DFT results

Within PET-OMat-S (machine-learned potential), ordered W0.75Mo0.25B2 in P3m1 is found to have a Voigt–Reuss–Hill shear modulus of 218.0 GPa, an E_VRH of 534.6 GPa, an elastic constant C11 of 594.9 GPa, an elastic constant C12 of 150.8 GPa, an elastic constant C13 of 191.8 GPa and an elastic constant C33 of 679.1 GPa.

Within r2SCAN, a bcc Fe(001) slab in Im-3m (film 4.2 angstroms in thickness) (remark: doubtful: it includes the strain energy of another functional's geometry) is found to have a surface energy σ of 2.49 J/m2. Experiment gives Fe (Im-3m) a mean surface energy of 2.475 J/m² (extrapolated to 0 K, from the liquid's surface tension).

Se substituting for N in HfZrCN in R3m (1 in 7) was studied in PBE, where its electronic DOS in a window of about ±0.4 eV centered on the Fermi energy equals 0.259 states/eV per atom.

Within HSE06, AlF7Na2Ni in Imma is found to have a calculated band-gap energy of 6.33 eV.

GaIn3N6Sc2 in C2/m was studied in PBEsol, where its effective mass of electrons equals 0.21 m_0.

Within PBEsol, a substitutional Fe impurity at the Pd site in LiPd2Sn in Fm-3m (1 in every 16 substituted) is found to have a substitutional energy of 1.65 eV.

a zinc-blende AlSb(110) slab (film 4.4 angstroms in thickness) was studied in HSE06+D3(BJ), where its conduction band minimum below the vacuum level equals 3.57 eV. Experiment gives it an electron affinity of 3.65 eV (single crystal, (110) face, photoelectric threshold minus gap).

Within PW91, a RhRu(11-20) slab in R-3m (film 4.0 angstroms in thickness) (remark: doubtful: it includes the strain energy of another functional's geometry) is found to have a surface energy σ of 2.52 J/m2.